* Sr2La2NiW2O12 (R-3m): DFT-r2SCAN largest atomic spin magnetic moment 1.649 Bohr magnetons [experiment: Sr2La2NiW2O12 (R-3): ordered moment 1.84 μB (for Ni, 1.7 K, neutron powder diffraction)]
* Sr2HfMoO6 (Fm-3m): DFT (LDA) volume per atom 12.7 Å3/atom
* Ga3AlSbAs3 (P3m1): DFT-HSE06 (remark: doubtful: it includes the strain energy of another functional's geometry) ΔEf -0.42 eV per atom
* Mg3Pt2In2 (R-3m): BEEF-vdW ΔEf -0.52 eV per atom